Within r²SCAN+SOC, a (100)-oriented Rh8Pt surface in No. 139 (8.1 Å film) (remark: doubtful: it includes the strain energy of another functional's geometry) is found to have a surface energy per unit area of 2.60 J/m². Co2FeAl in No. 225 was studied in LDA, where its D(E) averaged from about 0.4 eV below to about 0.4 eV above EF equals 0.620 states/eV per atom, its spin polarisation of the electronic states near the Fermi level equals -30.40 % and its highest spin magnetic moment among all atomic sites equals 2.634 μB. As measured, CoFe0.5Al0.5 (Pm-3m) has an ordered moment of 2.68 μB (film, 10 nm, for Fe, 300 K, XMCD sum rules).